Computed values

| Formula | Symmetry | Case | Method | Result | measured |
|---|---|---|---|---|---|
| trigonal InAlPAs | P3m1 | +2.4% biaxial strain in the (0001) plane, other dimensions held | GGA-PBEsol | E(ε) − E(0) 13.72 meV per atom; mean biaxial stress (tension positive) 3.635 GPa | - |
| cubic double perovskite barium magnesium tungstate | - | - | vdW-DF2 | mean atomic volume 14.4 Å3/atom | volume = 13.35 Å³/atom (diffraction) |